First-principles data

Within DFT (PBE), ordered W$_{0.5}$Mo$_{0.5}$Si$_2$ (No. 3) (-1.6% biaxial strain in the (010) plane) is found to have a calculated energy band gap of 0.00 eV.
Hf1 O4 Sn1 (No. 166) was studied in HSE06@PBE, where its calculated energy band gap equals 3.84 eV.
Within HSE06+D3(BJ), a 2D sheet of ordered Hf$_{0.75}$Ti$_{0.25}$S$_2$ (-2% biaxial strain in its plane) is found to have a calculated energy band gap of 1.19 eV.
B2 TaW was studied in AM05, where its calculated energy band gap equals 0.00 eV.
rhombohedral chromium sesquiselenide (-1.2% biaxial strain in the (0001) plane) was studied in r2SCAN meta-GGA, where its calculated energy band gap equals 0.00 eV.
Within HSE06@PBE, ordered Ge$_{0.5}$Si$_{0.5}$O$_2$ (No. 47) (on the lattice of SnSiO4) is found to have a calculated energy band gap of 2.40 eV.
Nb3 O8 Zr1 (No. 65) was studied in MS2, where its calculated energy band gap equals 0.00 eV.
Within DFT (PBE), Pb2CuTlO5 (P4/mmm) is found to have a calculated energy band gap of 0.00 eV.
Within DFT-LDA, WMo3S3Se5 (P3m1) (+2.4% biaxial strain in the (0001) plane) is found to have a calculated energy band gap of 0.22 eV.
Within rev-vdW-DF2, Ge2 Sc2 Te5 (No. 164) is found to have a calculated energy band gap of 0.65 eV.
A 2D sheet of Ge2 S5 Sc2 was studied in HSE06 hybrid DFT, where its calculated energy band gap equals 1.50 eV.
A 2D sheet of Ag1 Bi1 Cl4 (on the lattice of NaBiCl4) was studied in HSE06@PBE, where its calculated energy band gap equals 3.06 eV.
PtPdZn2 (Pmmm) (+2% biaxial strain in the (001) plane) was studied in DFT (PBE), where its calculated energy band gap equals 0.00 eV.
O6 Pb1 Sr1 Ti2 (No. 123) (at 2 GPa) was studied in revTPSS, where its calculated energy band gap equals 2.01 eV. As measured, Pb0.5Sr0.5TiO3 (alloy) has an optical gap of 3.55 eV (film).
Within HSE06@PBE, Al1 Ga1 O3 (No. 8) (+1.5% biaxial strain in the (001) plane) is found to have a calculated energy band gap of 4.89 eV. Experimentally, Al1 Ga1 O3 (alloy, R-3c) has a band gap of 6.45 eV (film, XPS energy-loss onset).
Within HSE06+D3(BJ), a 2D sheet of Bi2 Cd1 Se4 (on the lattice of PbBi2Se4) is found to have a calculated energy band gap of 1.28 eV.
Within WC, ordered Sn$_{0.2}$Si$_{0.8}$C (No. 156) (-2% uniaxial strain along [0001]) is found to have a calculated energy band gap of 0.99 eV.
Hf2AlB2 (Cmmm) was studied in DFT (PBEsol), where its calculated energy band gap equals 0.00 eV.
CdHgSe2 (P3m1) (+0.5% biaxial strain in the (0001) plane) was studied in HSE06 hybrid DFT, where its calculated energy band gap equals 0.58 eV.
Within DFT (PBEsol), BaAuTeF (P4/nmm) is found to have a calculated energy band gap of 0.62 eV.
In3 Sb1 Se3 Te3 (No. 8) (on the lattice of Bi3SbSe3Te3) was studied in DFT (PBEsol), where its calculated energy band gap equals 0.27 eV.
Ag1 Ca1 O4 P1 (No. 63) was studied in HSE06@PBE, where its calculated energy band gap equals 3.74 eV.
Within DFT (PBE), Ir1 Pd1 (No. 166) (-1.2% biaxial strain in the (0001) plane) is found to have a calculated energy band gap of 0.00 eV.
titanium(IV) oxide (No. 227) (+2.4% biaxial strain in the (001) plane) was studied in GFN1-xTB (tight binding), where its calculated energy band gap equals 3.10 eV. When unstrained TiO2 (phase not stated) is measured, the band gap is 3.03 eV (0 K, direct).